Computed values

compound & symmetry & case & theory & remark & computed E$_{gap}$ [eV] & experiment \\
\hline
Sc4CoRu3C8 & I-42m & - & DFT-HSE06 & - & 0.0 & - \\
MoSn$_{2}$O$_{6}$(001) slab & No. 136 & slab thickness = 4.9 Å & DFT-PBEsol & - & 0.0 & - \\
CaZnP(100) slab & No. 12 & slab thickness = 9.6 Å & HSEsol & - & 0.0 & - \\
Pd$_{2}$Ge$_{3}$ & No. 62 & - & DFT-HSE06 & - & 0.0 & - \\
ZrTa$_{2}$WC$_{4}$(100) slab & No. 119 & slab thickness = 11.2 Å & BEEF-vdW & - & 0.0 & - \\
Y$_{2}$Cu$_{8}$AlGa$_{3}$ & No. 115 & - & DFT-PBEsol & - & 0.0 & - \\
In$_{6}$TaVO$_{8}$ & No. 25 & - & DFT-HSE06 & - & 1.9 & - \\
FeCo$_{4}$Ge & - & film, in (100) orientation,, ~15 Å thick, indexed on the ordered crystal's axes & DFT-HSE06 & - & 0.0 & - \\
W2RuNi2Si4 & P3m1 & (11-20) surface, 3.9 Å film & HISS & - & 0.0 & - \\
Pd$_{3}$Ag & No. 194 & - & r2SCAN+rVV10 & - & 0.0 & - \\
YNbSi(100) slab & No. 139 & slab thickness = 7.9 Å & PBEsol+DMFT & - & 0.0 & - \\
Mg4SeSTe2 & I-4, no. 82 & - & DFT-PBEsol & - & 2.3 & - \\
Hf$_{2}$TiSnTe$_{5}$S$_{3}$ & No. 6 & - & HSEsol & - & 0.0 & - \\
TiMoAl2 & Imm2 & (010) surface, 12.6 Å film & HSE03 & - & 0.0 & - \\
Ba2ZnIn & Fm-3m & - & DFT-HSE06 & - & 0.0 & - \\
BaSr$_{2}$CaSb$_{2}$O & No. 107 & - & DFT-PBEsol & - & 0.8 & - \\
Ti$_{2}$W$_{2}$C$_{3}$(001) slab & No. 12 & slab thickness = 5.1 Å & HISS & - & 0.0 & - \\
La$_{3}$Co$_{2}$Ga$_{3}$(010) slab & No. 12 & slab thickness = 8.7 Å & DFT-HSE06 & - & 0.0 & - \\
GdCuGe(11$\bar{2}$0) slab & No. 194 & slab thickness = 4.2 Å & DFT-r2SCAN & doubtful: the gap is so narrow that the bands may be crossed or inverted & 0.1 & - \\
LaZnGa$_{3}$ & No. 11 & - & DFT-HSE06 & - & 0.0 & - \\
YGa$_{4}$ & No. 74 & - & DFT-r2SCAN & - & 0.0 & - \\
Cs$_{2}$RbKCd$_{4}$Sb$_{4}$ & No. 12 & - & CAM-B3LYP & - & 3.5 & - \\
SrAs$_{2}$S$_{6}$ & No. 162 & - & HSE12 & - & 1.4 & - \\
NaCaClBr$_{2}$(100) slab & No. 63 & slab thickness = 4.1 Å & HSEsol & - & 5.1 & - \\
ZrTa$_{2}$Ir$_{2}$Ga$_{2}$(10$\bar{1}$1) slab & No. 166 & slab thickness = 11.1 Å & DFT-HSE06 & - & 0.0 & - \\
Mg4CuSe5 & Immm & - & DFT-HSE06 & - & 0.0 & - \\
SrLa3Zn2 & P4/mmm & (101) surface, 14.5 Å film & DFT-HSE06 & - & 0.0 & - \\
Co$_{4}$Cu & - & film, in (110) orientation,, parent-cubic {210} orientation, with a thickness of about 12 Å & DFT-HSE06 & - & 0.0 & - \\
Ru & Fm-3m & - & DFT-PBEsol & - & 0.0 & Ru (P63/mmc): band gap = 0 eV (a metal, no gap) \\
IrNiO4 & I41md & (110) surface, 4.4 Å film & DFT-PBEsol & - & 0.0 & - \\
Ag3In & I4/mmm & (100) surface, 6.2 Å film & DFT-r2SCAN & - & 0.0 & - \\
PtNi$_{3}$(11$\bar{2}$0) slab & No. 166 & slab thickness = 5.2 Å & DFT-HSE06 & - & 0.0 & - \\